Calculations on a (10-11) film of Ni3S2 (about 12 Å thick, with Mg for the outermost Ni) with r2SCAN+rVV10 yield a density of states within about 0.2 eV of the Fermi energy of 0.544 states/eV per atom. Calculations on iron monoaluminide in Pm-3m with LDA yield a density of states within about 0.2 eV of the Fermi energy of 1.123 states/eV per atom, an average vF of 3.106 10⁵ m/s, a spin polarization near the Fermi level of -69.38 % and a maximum spin magnetic moment on a single atom of 0.671 μ_B. In the lab, it shows an ordered moment of 0 μB (for Fe). With PBE, we obtain for a (110)-oriented surface of β1-NiZn (t_film = 7.5 Å) a density of states within about 0.2 eV of the Fermi energy of 0.491 states/eV per atom. Calculations on the (010) surface of CoNiGeSi in Pmn21 (10.6 Å film) with PBE yield a density of states within about 0.2 eV of the Fermi energy of 0.768 states/eV per atom. Calculations on a (100) film of TaW (about 10 Å thick, with Ti for the outermost Ta) with PBEsol yield a density of states within about 0.2 eV of the Fermi energy of 1.224 states/eV per atom. With PW91, we obtain for a (100) film of TaWGe2Si2 (about 8 Å thick (on the ordered crystal's own axes)) a density of states within about 0.2 eV of the Fermi energy of 0.682 states/eV per atom. With revPBE, we obtain for a (110)-oriented surface of fluorite-type nickel disilicide (t_film = 15.2 Å) a density of states within about 0.2 eV of the Fermi energy of 0.274 states/eV per atom. With LDA, we obtain for a (110)-oriented surface of MgPb in P4/mmm (t_film = 15.7 Å) a density of states within about 0.2 eV of the Fermi energy of 0.443 states/eV per atom. Calculations on a sheet of vulcanite CuTe in Pmmn (4 layers) with rVV10 yield a density of states within about 0.2 eV of the Fermi energy of 0.431 states/eV per atom. Calculations on AuCuSn8 in C222 with PBE (remark: doubtful) yield a density of states within about 0.2 eV of the Fermi energy of 0.487 states/eV per atom. With r2SCAN, we obtain for Si2CGe in R3m a density of states within about 0.2 eV of the Fermi energy of 0.202 states/eV per atom and an average vF of 6.838 10⁵ m/s. Calculations on a (001)-oriented surface of B20 chromium monosilicide (t_film = 6.8 Å) with PBEsol (remark: doubtful) yield a density of states within about 0.2 eV of the Fermi energy of 0.894 states/eV per atom.